Compound, Space group, System, Theory, Remark, Result, measured
LiYF4, I41/a, "(001) surface, 8.0 Å film", vdW-DF-cx, doubtful: it includes the strain energy of another functional's geometry, specific surface energy 0.85 J m⁻², -
Mn7Zr6, R-3m, -, r2SCAN, -, density of states within about 0.4 eV of the Fermi energy 1.090 states/eV per atom; shear modulus (VRH average) 18.88 GPa; E_VRH 54.60 GPa; C11 207.4 GPa; C12 190.1 GPa; C13 117.5 GPa, -
ThCaRb2Se4, P2/m, "neutral vacancy on the thorium sublattice, simulation box of 32 atoms", HSE06, -, theoretical largest spacing between adjacent energy levels near the Fermi level 1.861 eV; theoretical E_LUMO − E_HOMO 0.303 eV; total spin magnetic moment of the cell 4 μ_B; largest local magnetic moment (spin contribution) 0.715 μ_B, -
AlCu2Sc3, P4/mmm, "(101)-oriented surface, thickness t = 12.3 Å", WC, -, electron work function 3.02 eV, -
Al8Pt2Rh3Ir3, Fmm2, -, PET-OMat-S (machine-learned potential), -, "shear modulus (VRH average) 91.33 GPa; E_VRH 237.8 GPa; highest Γ-point phonon frequency of the simulation cell 325.6 cm^-1; E_mix (ref. Rh3PtAl4 and Ir3PtAl4, both Pmmm) 0.675 meV per atom; isotropic Poisson ratio (VRH) 0.302; longitudinal sound velocity vl (polycrystalline) 5.378 km/s", -
Nb4O5, P42/nmc, "tin at the niobium position, on 1 of 16 sublattice sites", r2SCAN, -, energy of substitution 3.18 eV, -
ReSeTe, F-43m, "(001)-oriented surface, thickness t = 15.3 Å", PBEsol, -, electron work function 4.66 eV, -
Ga2La3Ge4, C2/m, "(010)-oriented surface, thickness t = 8.5 Å", r2SCAN, -, density of states within about 0.2 eV of the Fermi energy 0.407 states/eV per atom, -
In3Pd12Pt, P4/mmm, "silver at the indium position (site 1 of 2), on 1 of 6 sublattice sites", r2SCAN, -, a-axis length 3.959 Å; lattice parameter c 15.97 Å; mean dopant-site bond length (CN = 12) 2.820 Å; ΔV/V (per-atom volumes) -0.380 %, -
Ag2Cd2Pt, Cm, -, PET-OMat-S (machine-learned potential), -, formation enthalpy -0.13 eV atom⁻¹, -
HfScMg, P4/nmm, -, PBEsol, -, C33 87.79 GPa; C44 56.15 GPa; isotropic Poisson ratio (VRH) 0.247; longitudinal sound velocity vl (polycrystalline) 4.284 km/s; polycrystalline transverse sound velocity 2.482 km/s; Debye temperature from elastic wave velocities 291.8 K, -
Fe6ZrGe4, R-3m, "(0001) surface, 13.1 Å film", LDA, not the ground state, net magnetic moment μ 1.38 μB/atom, -
scandium(III) sulfide (Sc2S3), Fddd, "indium at the scandium position (site 2 of 2), on 1 of 16 sublattice sites", HISS, -, theoretical largest spacing between adjacent energy levels near the Fermi level 2.499 eV; theoretical E_LUMO − E_HOMO 2.499 eV, "undoped Sc2S3 (Fddd): band gap 2.53 eV (powder, diffuse reflection spectroscopy)"
CdTlAsBr6, P312, "(11-20)-oriented surface, thickness t = 6.9 Å", r2SCAN, -, average distance from each atom to its closest neighbor 2.560 Å; film thickness (nucleus to nucleus) 6.450 Å; shortest interatomic distance 2.381 Å, -
La2InGa, P4/mmm, -, PBEsol+D3(BJ), -, theoretical electronic band gap 0.00 eV, -
GaZn3La4, R-3m, "(11-20)-oriented surface, thickness t = 13.1 Å", r2SCAN+SOC, -, density of states within about 0.2 eV of the Fermi energy 0.896 states/eV per atom, -